formula; symmetry; case; method; remark; volume [Å³/atom]; lab value
TiGe; F-43m; -; PBEsol; -; 23.9; -
HfWTi2O8 (hafnium tungsten titanium oxide); Cmmm; -1% uniaxial deformation along [100]; r2SCAN; -; 11.1; -
LiSbTe2; R-3m; -; PET-OMat-S (machine-learned potential); -; 28.8; -
KLaFeTaO6; P4mm; -; MACE-MPA-0 (machine-learned potential); not the ground state; 13.0; -
Ga8PAs6Sb; Pmm2; -1% isotropic strain within the (001) plane; PET-OMAD-S (machine-learned potential); -; 22.8; -
ZrOSe; F-43m; -; WC; -; 17.4; -
TaNi3; Pmmn; -1.2% uniaxial strain along [010]; PBE; -; 12.3; unstrained TaNi3 (Pmmn): volume 12.22 Å³/atom (diffraction)
Si6CGe5; P3m1; under an applied pressure of 2 GPa; GFN1-xTB (tight binding); -; 20.6; -
Ga2AlP2As; Imm2; -; GFN1-xTB (tight binding); -; 22.3; -
rock-salt PbSe; Fm-3m; -; rSCAN; -; 29.4; volume 28.45 Å³/atom (120 K, diffraction)
LaB12Pb; P4/mmm; +2% biaxial strain in the (001) plane; PBEsol; -; 10.7; -
Cr3Si-type trimolybdenum silicide; -; -; CHGNet 0.3.0 (machine-learned potential); -; 14.9; volume 14.58 Å³/atom (diffraction)
Sn2CGe; P3m1; -; LDA; -; 21.4; -
NaSr3BiO6 (sodium strontium bismuth oxide); R-3c; +2.4% uniaxial deformation along [1-100]; MACE-MPA-0 (machine-learned potential); -; 16.1; -
TaW3S8 (tantalum tungsten sulfide); Pmm2; +1% isotropic strain within the (010) plane; r2SCAN+D3(BJ); -; 18.6; -
zinc-blende ZnS; -; +2% isotropic strain within the (111) plane; PBEsol; -; 19.8; unstrained ZnS (F-43m): volume 20.51 Å³/atom (diffraction)
BaTiO3; Amm2; +2% biaxial strain in the (001) plane; LDA; -; 12.8; unstrained BaTiO3 (Amm2): volume 12.87 Å³/atom (diffraction)
Ca2CdGe; Fmmm; +1% uniaxial strain along [001]; PET-OMat-S (machine-learned potential); -; 25.9; -
HfSnSi2O8; I-4m2; -; PBEsol; -; 10.7; -
Ca2WMoO8; C2; -2.4% uniaxial strain along [010]; PET-MAD-S 1.6+D3(BJ) (machine-learned potential); -; 13.3; -
orthorhombic indium monosulfide; -; -; PBEsol; -; 23.0; volume 23.29 Å³/atom (diffraction)
L11 PtAg; R-3m; -; PBEsol; -; 15.6; -
intermetallic NbMnFe4; P63mc; -; SevenNet-0 (machine-learned potential); -; 12.4; -
SnWO5 (tin tungsten oxide); Pm; +1.2% uniaxial deformation along [100]; PBE; -; 13.9; -
Zn6SnO8 (zinc tin oxide); Fm-3m; -; r2SCAN; -; 10.6; -
θ-alumina; -; +4.5% isotropic strain within the (001) plane; rigid-ion Morse (force field); -; 9.5; unstrained Al2O3 (C2/m): volume 9.37 Å³/atom (diffraction)
lithium oxide; Pn-3m; -; RPBE; -; 12.9; Li2O (Fm-3m): volume 8.18 Å³/atom (diffraction)
Cd2Hg4S3Te3; P3m1; -; PET-MAD-S 1.6 (machine-learned potential); -; 30.3; -
tetragonal TaRu; -; +2.4% uniaxial deformation along [100]; WC; -; 15.7; unstrained TaRu (P4/mmm): volume 15.96 Å³/atom (diffraction)
iron; I4/mmm; -; PBE; -; 10.8; Fe (Im-3m): volume 11.84 Å³/atom (diffraction)
intermetallic Tl2InBi3; P-3m1; -; PET-OMat-S (machine-learned potential); -; 31.5; -
L12 LaPd3; Pm-3m; -; r2SCAN; -; 18.6; volume 18.85 Å³/atom (diffraction)